First-principles data

| Formula | Symmetry | System | Theory | Remark | Result | observed |
|---|---|---|---|---|---|---|
| cubic perovskite potassium zinc trifluoride | #221 | - | DFT (PBE) | - | V/N 14 Å3/atom | volume 13.29 Å³/atom (diffraction) |
| In$_3$P$_2$As | #164 | Se substitutional on P (Se$_\text{P}$), 1/8 substitution | DFT (LDA) | - | average DOS within approximately ±0.4 eV of the Fermi level 0.428 states/eV per atom | - |
| InI (indium monoiodide) | #63 | (100) surface, 9.5 Å thick layer | DFT (r2SCAN) | - | surface energy σ 0.1 J m-2 | - |
| TaMoC$_2$ | #187 | neutral H interstitial defect (H$_\text{i}$), vs. pure elements, 36 atoms/cell | DFT (LDA) | doubtful: it includes the strain energy of another functional's geometry | energy of formation -0.5 eV | - |
| L12 Fe$_3$Pt(111) slab | - | 4.2 Å thick layer | LDA (VWN) | doubtful | spin polarization P close to the Fermi level -64.38 % | - |
| alpha-cristobalite silicon(IV) oxide | - | neutral vacancy on the Si sublattice (V$_\text{Si}$), periodic cell with 24 atoms | DFT (LDA) | - | total spin magnetic moment of the cell 4 μ_B; maximum local spin moment 0.727 μ_B | - |
| BaHg | #221 | - | DFT (PBEsol) | - | average DOS within approximately ±0.4 eV of the Fermi level 0.734 states/eV per atom | - |
| K$_4$Mg$_4$SbAs$_3$ | #107 | - | DFT (PBEsol) | - | V/N 28 Å3/atom | - |
| 1T-palladium ditelluride(10$\bar{1}$0) slab | - | 17.7 Å thick layer | RPBE | doubtful: it includes the strain energy of another functional's geometry | surface energy σ 0.2 J m-2 | - |
| In$_8$AlGaP$_2$As$_8$ | #6 | - | DFT (PBEsol) | doubtful: it includes the strain energy of another functional's geometry | E$_f$ -0.2 eV/atom | - |
| Sn$_2$GeSi$_5$ | #38 | neutral Sn antisite on the Ge site (Sn$_\text{Ge}$), vs. pure elements, 32 atoms/cell | rSCAN | doubtful: it includes the strain energy of another functional's geometry | energy of formation 0.6 eV | - |
| O1-nickel(IV) oxide | #164 | - | DFT (r2SCAN) | - | calculated minimum vertical band gap 1.333 eV | - |
| W14TaMo | I-42m | - | PBE+SOC | - | average DOS within approximately ±0.4 eV of the Fermi level 0.408 states/eV per atom | - |
| cotunnite-type calcium dihydride(010) slab | - | 5.3 Å thick layer | DFT (PBEsol) | - | electron affinity (EA) 1.2 eV | - |
| monoclinic zirconium oxide | #14 | - | DFT (r2SCAN) | - | a-axis lattice constant 5.153 Å; b lattice parameter 5.233 Å; unit cell dimension c 5.326 Å; calculated density 5.776 g/cm^3; mean nearest-neighbor separation 2.090 Å; lattice angle β of the conventional cell 99.35 degrees | a = 5.147, b = 5.205, c = 5.319 Å (powder XRD, on the paper's own axes), density 5.83 g/cm³ (monoclinic, theoretical density) |
| Ta2W2CN3 | Cmm2 | - | DFT (r2SCAN) | - | average DOS within approximately ±0.4 eV of the Fermi level 0.237 states/eV per atom | - |